Hf3SiC2 in P6_3/mmc by rev-vdW-DF2 → calculated E_gap 0.00 eV
CuHg2AlTe4 in I-4 by DFT-HSE06 → calculated E_gap 1.02 eV
platinum sesquisulfide in R-3m by DFT-HSE06 → calculated E_gap 0.00 eV
bixbyite In2O3 in Ia-3 by r2SCANh → calculated E_gap 2.49 eV; vs experiment: optical gap 3.7 eV
Li2ZnMnF6 in R3 by DFT-HSE06 → calculated E_gap 5.25 eV
Cu2SiSe2S in Cmc21 by B3LYP → calculated E_gap 1.98 eV
YCCl in C2/m by rev-vdW-DF2 → calculated E_gap 0.00 eV; vs experiment: band gap 0 eV (a metal, no gap)
Cu2In2SiS6 in C2 by DFT-HSE06 → calculated E_gap 2.08 eV
Li2Ni3F8 in P4_332 by DFT-HSE06 → calculated E_gap 6.09 eV
K3SbSe4 in R3c by HSEsol → calculated E_gap 2.47 eV
K2HgSnTe4 in I-42m by DFT-HSE06 → calculated E_gap 1.18 eV
brannerite-type zinc metavanadate in C2/m by DFT-r2SCAN → calculated E_gap 2.59 eV; vs experiment: band gap 2.09 eV (powder, diffuse reflectance)
stannite copper zinc germanium sulfide in I-42m by DFT-HSE06 → calculated E_gap 1.64 eV; vs experiment: band gap 2.25 eV (stannite, 300 K, direct)
Li4Sr3Si2N6 in C2/m by DFT-HSE06 → calculated E_gap 3.21 eV
SrZnAs2O7 in P2_1/c by DD-RSH-CAM with spin-orbit coupling → calculated E_gap 7.52 eV
CsAsTeO6 in P312 by DFT-HSE06 → calculated E_gap 4.89 eV
calcite-type indium borate by DFT-HSE06 → calculated E_gap 4.71 eV; vs experiment: band gap 5.3 eV (calcite type, powder)
Ge2SeS in Pmc2_1 by r2SCAN+rVV10 → calculated E_gap 1.22 eV; vs experiment: Ge2SeS (alloy, Pnma): band gap 1.28 eV (optical absorption)
basic lead chromate in C2/m by DFT-HSE06 → calculated E_gap 3.02 eV; vs experiment: Pb2CrO5 (C2/m): band gap 2.2 eV (film, spectral photoconductivity)
HfNF in P21/c by an optimally tuned hybrid with spin-orbit coupling → calculated E_gap 3.99 eV
Hf7TiO16 in P-1 by DFT-HSE06 → calculated E_gap 4.67 eV
Ag2Al2TeSe3 in C2 by DFT-HSE06 → calculated E_gap 2.17 eV
SrCd2P2 in P-3m1 by DFT-HSE06 → calculated E_gap 1.48 eV; vs experiment: band gap 1.29 eV (a direct gap, at 298 K, by photoluminescence, on a powder)
LiGeI3 in Cmc2_1 by HSE06+D3 → calculated E_gap 2.58 eV
chalcopyrite ZnGeAs2 in I-42d by DFT-HSE06 → calculated E_gap 1.12 eV; vs experiment: band gap 1.15 eV
LuMoO4 in P2/c, spin polarization neglected by r2SCANh → calculated E_gap 0.00 eV
orthorhombic lithium thiogallate by DFT-HSE06 → calculated E_gap 4.30 eV; vs experiment: band gap 3.93 eV (300 K, optical absorption)
thallium(I) arsenate in P6_3 by DFT-HSE06 → calculated E_gap 3.21 eV
HoBi(AsO4)2 in I-4m2 by DFT-HSE06 (remark: 4f levels left out) → calculated E_gap 4.79 eV
magnesium scandium sulfide in Fd-3m by DFT-HSE06 → calculated E_gap 2.61 eV; vs experiment: band gap 3.0 eV (powder, 300 K, optical)
Ca7SiN6 in Pbcn by DFT-HSE06 → calculated E_gap 2.88 eV
Pd4Te in Fdd2 by DFT-r2SCAN → calculated E_gap 0.00 eV